Simulation summary

Compound, Space group, System, Functional, Remark, Result, observed
Co₂TiSi, Fm3̄m, -, DFT (r2SCAN), -, net magnetization 0.50 μB per atom, "saturation moment per atom = 0.49 μB (L2_1 Heusler, 5 K, SQUID magnetometry)"
minium (red lead), -, "As_Pb (6-fold site), 1 out of 12", DFT (PBEsol), -, calculated largest energy gap near the Fermi level 0.582 eV; calculated gap between the highest occupied and lowest unoccupied levels 0.000 eV, "undoped Pb3O4 (P42/mbc): band gap = 2.1 eV (powder, optical)"
Ga4BP5, R3m, -, rMS-RPBEl, -, hole conductivity effective mass (directional harmonic mean) 0.241 mₑ, -
chalcopyrite copper indium telluride, -, -, DFT (r2SCAN), -, V/N 30.3 Å^3/atom, volume = 29.33 Å³/atom (diffraction)
NiTiGe (010), Pnma, slab thickness = 7.4 Å, DFT (PBEsol), -, surface energy σ 2.46 J/m2, -
Al₄PAs₃ (112̄0), P3m1, slab thickness = 9.9 Å, DFT (r2SCAN), -, ionization potential (IP) 5.78 eV, -
Cs5AuBr4, I4/mmm, -, r2SCAN+SOC, -, effective mass of electrons 0.54 mₑ, -
Ni₂Co₂Ru₃ (101̄1), R3̄m, slab thickness = 8.9 Å, BEEF-vdW, doubtful, work function φ 4.86 eV, -
Sb2VO5, P-1, "Bi substituting for Sb, 1 in 8", hybrid DFT (HSE06), -, calculated gap between the highest occupied and lowest unoccupied levels 3.258 eV; net spin magnetic moment per cell 0.000 μ_B; max. atomic spin moment m_s 1.014 μ_B, -
Pb₃BaO₄, Pm, -, MVS, -, calculated bandgap energy 2.53 eV, -
fergusonite LuNbO4, C2/c, -, HISS+SOC, -, calculated lowest direct band-gap energy E_dir 6.209 eV, -
Co₂Ir₃ (101̄1), R3̄m, slab thickness = 6.9 Å, DFT (PBEsol), -, work function φ 5.07 eV, -
orthorhombic zinc germanium nitride, -, "Ag_Zn, 1 out of 8", DFT (PBEsol), -, net spin magnetic moment per cell 1 μ_B; max. atomic spin moment m_s 0.238 μ_B, -
Mg₉Si₅, P6₃/m, "In_Si (site 3 of 3), 1 out of 10", rSCAN, doubtful: it includes the strain energy of another functional's geometry, ΔE_sub 0.50 eV, -
LaPTe, -, "film, in (010) orientation,, thickness ≈ 8 Å, indices referred to the ordered cell", HISS+SOC, -, CBM depth below vacuum 4.27 eV, -
PrTeCl, P4/nmm, -, DFT (PBEsol), -, max. atomic spin moment m_s 2.041 μ_B, -
FeSrBa₂O₆, I4/m, "Cl_O (site 1 of 2), 1 out of 24", PBEsol+DMFT, -, maximum PM-phase persistent d-shell moment 2.729 μ_B; maximum equal-time d-shell moment 3.022 μ_B, -
ZnCu₂SiSe₃Te, Cm, -, hybrid DFT (HSE06), -, calculated largest energy gap near the Fermi level 1.346 eV; calculated gap between the highest occupied and lowest unoccupied levels 1.346 eV, -
Zn₃MgSeTe₃, Pmm2, -, MACE-MPA-0 (machine-learned potential), -, formation energy -0.66 eV/atom, -
Cd₃BeSe₄, P4̄3m, "Tl_Cd, 1 out of 12", PBEsol+D3(BJ), "doubtful: the moment doesn't fit the electron count, so bands are partly filled on this k-mesh", net spin magnetic moment per cell 0.819 μ_B; max. atomic spin moment m_s 0.143 μ_B, -
Al₈As₃Sb₅, Pm, "V_Al (q = 0) (site 4 of 6), periodic cell with 64 atoms", DFT (r2SCAN), "doubtful: the moment doesn't fit the electron count, so bands are partly filled on this k-mesh", net spin magnetic moment per cell 1.252 μ_B; max. atomic spin moment m_s 0.213 μ_B, -
Mo₄W₃Ta, P2/m, -, hybrid DFT (HSE06), -, calculated bandgap energy 0.00 eV, -
Ir4Co5, I4/mmm, "(110) surface, 11.0 Å film", DFT (LDA), -, mean density of states in a window of roughly ±0.2 eV centred on E_F 1.730 states/eV per atom; spin polarisation in the vicinity of the Fermi level -21.34 %; max. atomic spin moment m_s 1.482 μ_B, -
Sr₄Al₂Ge₂BiAs, Pm, -, DFT (r2SCAN), doubtful: the cell and its end members may not have kept one structure, alloy formation enthalpy from the P21/m parent compounds Sr₂AlGeAs and Sr₂AlGeBi 67.36 meV/atom, -
Ga₃NP₂ (100), I4̄m2, slab thickness = 7.3 Å, DFT (PBEsol), -, surface energy σ 0.82 J/m2, -
Ru4Co, -, "(0001) film, about 11 Å thick ({111} on the underlying cubic axes), with Fe for the outermost Ru", hybrid DFT (HSE06), doubtful, work function φ 4.41 eV, -
α-cesium perrhenate (001), -, slab thickness = 14.7 Å, DFT (r2SCAN), -, CBM depth below vacuum 3.20 eV, -
ScVO3, R-3, "(11-20) surface, 7.7 Å film", DFT (r2SCAN), -, calculated bandgap energy 0.00 eV, -
NiIrCr (010), P2₁/m, slab thickness = 10.4 Å, DFT (PBEsol), -, work function φ 5.31 eV, -
AlNi₄PdP, P4/mmm, "Ge_Al, 1 out of 4", MACE-MPA-0 (machine-learned potential), -, ΔE_sub 0.97 eV, -
Sc₂PAs, P4/mmm, "Se_As, 1 out of 8", hybrid DFT (HSE06), -, mean density of states in a window of roughly ±0.4 eV centred on E_F 0.111 states/eV per atom, -
Ba6SeS4, C2/m, -, DFT (PBEsol), -, alloy formation enthalpy from the C2/m parent compounds Ba₆S₅ and Ba₆Se₅ 3.015 meV/atom, -